Computed values

r2SCAN gives Ta3V2B6 (Cmmm) a ΔEf of -0.86 eV atom⁻¹.

r2SCAN predicts that MgBeTe2 (I-42d) has a V/N of 27.8 Å³/atom.

r2SCAN predicts that a NbCoSn half-Heusler(210) slab (nonmagnetic calculation) has a surface energy per unit area of 2.47 J/m2.

r2SCAN predicts that the (211) surface of CdSb2 (I4122) has a surface energy per unit area of 0.37 J/m2.

r2SCAN predicts that a rhombohedral Ru₄Ir₅(101̄7) slab (R3̄m) has a surface energy per unit area of 2.71 J/m2.

r2SCAN predicts that a trigonal K₂In₇(101̄1) slab (P3̄m1) has a surface energy per unit area of 0.40 J/m2.

AFQMC on cohesion (with the RPA's size correction) gives orthorhombic ordered Ga₀.₅Al₀.₅N (Pmc2₁) an AFQMC atomization energy per atom of 5.22 eV atom⁻¹ and a proportion of the cohesion energy arising from correlation effects of 39 %.

r2SCAN gives gamma-LiFeO2 (I41/amd) a bulk modulus B of 139 GPa. When LiFeO2 (disordered rock salt, Fm-3m) is measured, the bulk modulus is 152.8 GPa (300 K, synchrotron powder XRD).

r2SCAN predicts that monoclinic KNaZn₃O₄ (Cm) has a ΔEf of -1.58 eV atom⁻¹.

r2SCAN predicts that orthorhombic Ba₅Mn₅O₁₄ (Ama2) has a net magnetization of 0.00 μB/atom.

HSE06 predicts that tetragonal Zn₂SiSe₄ (I4̄) has a theoretical electronic band gap of 2.77 eV.

r2SCAN gives monoclinic Hf₃ZrO (Cm) a shear modulus of 64 GPa and an E of 166 GPa.

PBEsol, at 300 K with vibrations predicts that hexagonal Y₃FeAl₃Si₂ (P6̄2m) has a V(300 K) from PBEsol including phonons of 18.67 Å³/atom.

r2SCAN gives cubic Sc₃TiO₆ (Ia3̄) a ΔEf of -3.67 eV atom⁻¹.

r2SCAN predicts that orthorhombic LiLaNi (Pnma) has a bulk modulus B of 42 GPa.

r2SCAN predicts that a B2 nickel monoaluminide(110) slab (Pm3̄m) (nonmagnetic calculation) has a WF of 4.84 eV. Experiment gives it a work function of 4.81 eV (CsCl structure (B2), (110) face, photoemission low-energy cutoff).

r2SCAN gives Zr4C3N (R-3m) a shear modulus of 180 GPa and an E of 431 GPa.

r2SCAN predicts that hexagonal Ti₃V₂Si₃ (P6₃/mcm) has a V/N of 14.3 Å³/atom.

r²SCAN+rVV10 predicts that orthorhombic As₂Se₅ (diarsenic pentaselenide) (Fdd2) has a ΔEf of -0.04 eV atom⁻¹.

diffusion Monte Carlo on cohesion (with LDA's fixed nodes, against r²SCAN) gives orthorhombic Si₂N₃H (silicon nitride imide) (Cmc2₁) a diffusion Monte Carlo correction to the cohesive energy of 0.05 eV atom⁻¹.

r2SCAN gives HfOS (P213) a shear modulus of 65 GPa and an E of 170 GPa.

r²SCAN+rVV10 gives monoclinic Cs₃AlTe₃ (P2₁/c) a net magnetization of 0.00 μB/atom.

r2SCAN gives tetragonal LaTi₂Ir₂ (I4/mmm) a V/N of 20.0 Å³/atom.

the RPA on formation and cohesion (on r²SCAN's orbitals) predicts that orthorhombic BaSr₂MgO₄ (Cmmm) has an ACFDT-RPA formation energy of -2.78 eV atom⁻¹ and an E_coh (RPA) of 4.79 eV atom⁻¹.

r2SCAN predicts that BaRh5P3 (Cmcm) has a ΔEf of -0.86 eV atom⁻¹.

r2SCAN predicts that the (011) surface of Co3Ga2Ge2 (Immm) has a WF of 4.67 eV.

r2SCAN predicts that tetragonal BaBe₂P₂ (I4/mmm) has a net magnetization of 0.00 μB/atom.

AFQMC on cohesion (against r²SCAN+rVV10) predicts that MgCdSe2 (P-4m2) has an AFQMC correction to E_coh of -0.14 eV atom⁻¹.

r2SCAN gives a cubic TlUO₃(100) slab (Pm3̄m) a surface energy per unit area of 0.74 J/m2.

r2SCAN predicts that tetragonal TiHg (P4/mmm) has a ΔEf of -0.12 eV atom⁻¹.

PBEsol+DMFT at 600 K with a fixed double counting predicts that orthorhombic Ti₄CrCuGe₅ (I222) has a percentage of magnetic-ion-derived states at the poorer edge of the DMFT gap Eg, reported as 0 if Eg is zero or set by a wide band of 0.00 %.

PBEsol+DMFT at 600 K with a fixed double counting, paramagnetic gives orthorhombic Dy₃NiSi₂ (Pnma) (remark: 4f levels left out; 4f moments left out) a DMFT gap in the paramagnetic phase of 0.0 eV, a DMFT mass renormalization of 1.03, a Sommerfeld constant per formula unit calculated within DMFT of 11.3 mJ/(mol K²), an instantaneous on-site magnetic moment m_inst (DMFT) of 1.019 μ_B and a long-lived local magnetic moment (DMFT) of 0.03 μ_B.